First-principles data

MnO8Sb2Sn [#65] | PBEsol (remark: not the ground state) | speed of sound (longitudinal, polycrystalline) 6.442 km s⁻¹ | transverse acoustic velocity v_T in polycrystalline form 3.302 km s⁻¹ | Debye characteristic temperature from elastic data 482.2 K
CoNi2 [#63] | r2SCAN | speed of sound (longitudinal, polycrystalline) 6.116 km s⁻¹ | transverse acoustic velocity v_T in polycrystalline form 3.207 km s⁻¹ | Debye characteristic temperature from elastic data 486.1 K
Cr2Ir3Ni3 [#69] | PBEsol | speed of sound (longitudinal, polycrystalline) 5.819 km s⁻¹ | transverse acoustic velocity v_T in polycrystalline form 3.290 km s⁻¹ | Debye characteristic temperature from elastic data 473.6 K
half-Heusler LuNiSb | SevenNet-0 (machine-learned potential) | speed of sound (longitudinal, polycrystalline) 3.915 km s⁻¹ | transverse acoustic velocity v_T in polycrystalline form 1.914 km s⁻¹ | Debye characteristic temperature from elastic data 233.7 K; vs lab value: longitudinal speed of sound 4.5 km/s (polycrystal, 295 K, ultrasonic pulse measurement), transverse speed of sound 2.585 km/s (polycrystal, 295 K, ultrasonic pulse measurement)
Ga2Mn [#123] | optPBE-vdW | speed of sound (longitudinal, polycrystalline) 5.120 km s⁻¹ | transverse acoustic velocity v_T in polycrystalline form 3.020 km s⁻¹ | Debye characteristic temperature from elastic data 393.6 K
Pt3Cd7 [Im-3m] | SevenNet-0 (machine-learned potential) | speed of sound (longitudinal, polycrystalline) 2.950 km s⁻¹ | transverse acoustic velocity v_T in polycrystalline form 1.194 km s⁻¹ | Debye characteristic temperature from elastic data 144.0 K
GdLa6Se8 [#225] | PET-OMat-S (machine-learned potential) | speed of sound (longitudinal, polycrystalline) 3.990 km s⁻¹ | transverse acoustic velocity v_T in polycrystalline form 2.187 km s⁻¹ | Debye characteristic temperature from elastic data 233.8 K
FeNi3S4 [P-43m] | MACE-MPA-0 (machine-learned potential) | speed of sound (longitudinal, polycrystalline) 4.435 km s⁻¹ | transverse acoustic velocity v_T in polycrystalline form 2.249 km s⁻¹ | Debye characteristic temperature from elastic data 294.6 K
Pb6S8Si [#216] | MACE-MPA-0 (machine-learned potential) | speed of sound (longitudinal, polycrystalline) 2.539 km s⁻¹ | transverse acoustic velocity v_T in polycrystalline form 1.526 km s⁻¹ | Debye characteristic temperature from elastic data 154.3 K
Co2CuPd2 [#107] | PBEsol | speed of sound (longitudinal, polycrystalline) 5.403 km s⁻¹ | transverse acoustic velocity v_T in polycrystalline form 2.723 km s⁻¹ | Debye characteristic temperature from elastic data 393.1 K
AgCo4MnSe8 [#216] | PET-OMat-S (machine-learned potential) | speed of sound (longitudinal, polycrystalline) 4.276 km s⁻¹ | transverse acoustic velocity v_T in polycrystalline form 2.189 km s⁻¹ | Debye characteristic temperature from elastic data 272.4 K
WSi [P213] | MACE-MPA-0 (machine-learned potential) | speed of sound (longitudinal, polycrystalline) 5.298 km s⁻¹ | transverse acoustic velocity v_T in polycrystalline form 2.469 km s⁻¹ | Debye characteristic temperature from elastic data 338.1 K
Ir2AlGa [Fm-3m] | PET-MAD-S 1.6 (machine-learned potential) | speed of sound (longitudinal, polycrystalline) 4.815 km s⁻¹ | transverse acoustic velocity v_T in polycrystalline form 2.580 km s⁻¹ | Debye characteristic temperature from elastic data 358.9 K
rock-salt ClRb | SevenNet-0 (machine-learned potential) | speed of sound (longitudinal, polycrystalline) 2.880 km s⁻¹ | transverse acoustic velocity v_T in polycrystalline form 1.646 km s⁻¹ | Debye characteristic temperature from elastic data 162.2 K; vs lab value: longitudinal speed of sound 3.094 km/s (rock salt, 300 K, Hill average from single-crystal stiffnesses, ultrasonic pulse), transverse speed of sound 1.643 km/s (rock salt, 295 K, Hill average from single-crystal stiffnesses, ultrasonic pulse), Debye temperature 157 K (NaCl type, diffraction, from X-ray Debye-Waller factors)
cubic NiP2 | PET-MAD-S 1.6 (machine-learned potential) | speed of sound (longitudinal, polycrystalline) 7.335 km s⁻¹ | transverse acoustic velocity v_T in polycrystalline form 4.157 km s⁻¹ | Debye characteristic temperature from elastic data 578.2 K
B6Ca [#221] | r2SCAN | speed of sound (longitudinal, polycrystalline) 10.62 km s⁻¹ | transverse acoustic velocity v_T in polycrystalline form 6.115 km s⁻¹ | Debye characteristic temperature from elastic data 934.8 K; vs lab value: Debye temperature 1085 K
hcp Cu [#194] | PBEsol | speed of sound (longitudinal, polycrystalline) 5.100 km s⁻¹ | transverse acoustic velocity v_T in polycrystalline form 2.493 km s⁻¹ | Debye characteristic temperature from elastic data 370.8 K; vs lab value: Cu (Fm-3m): longitudinal speed of sound 5 km/s (298 K), transverse speed of sound 2270 m/s (298 K, rolled), Debye temperature 343 K (low-temperature value)